First-principles data

La2Sc2BiSb (I4mm) was studied in DFT (PBEsol), where its volume equals 28.3 Å³ per atom.
Within r2SCAN meta-GGA, Ni3Si4 (C2/m) is found to have a volume of 12.5 Å³ per atom.
Ti2TaP (Cmcm) was studied in MACE-MPA-0 (machine-learned potential), where its volume equals 15.4 Å³ per atom.
Within r2SCAN meta-GGA, HfCuGe2 (P4/nmm) is found to have a volume of 16.1 Å³ per atom.
La3BiIn4O12 (Pm) was studied in r2SCAN meta-GGA, where its volume equals 14.0 Å³ per atom.
NiPtAgCuAl4 (Pmm2) was studied in DFT (PBEsol), where its volume equals 14.0 Å³ per atom.
Within DFT (PBEsol), MnCu2Al Heusler alloy (Fm-3m) is found to have a volume of 12.5 Å³ per atom. In experiments on MnCu2Al (Fm-3m), the volume is 13.17 Å³/atom (diffraction).
Within HSEsol, AuInSn (C2/m) is found to have a volume of 23.9 Å³ per atom.
Nb2Cu4AlGa (P4/mmm) was studied in r2SCAN meta-GGA, where its volume equals 13.8 Å³ per atom.
Within PET-MAD-S 1.6 (machine-learned potential), Pd10InHgSe2 (I4/mmm) is found to have a volume of 16.6 Å³ per atom.
Within DFT (PBEsol), Mg3TlInGa3 (C2) is found to have a volume of 20.7 Å³ per atom.
Within PET-OMat-S (machine-learned potential), ZnAl2SeTe3 (P1) is found to have a volume of 30.0 Å³ per atom.
ThCuAsO (P4/nmm) was studied in DFT (PBEsol), where its volume equals 16.1 Å³ per atom.
Within MACE-MPA-0 (machine-learned potential), Rb2Hg2SnI4 (I4/mmm) is found to have a volume of 43.1 Å³ per atom.
AgCu3 (P4/mmm) was studied in DFT (PBEsol), where its volume equals 12.7 Å³ per atom.
InGa4BAs6 (Pm) was studied in DFT-LDA, where its volume equals 21.4 Å³ per atom.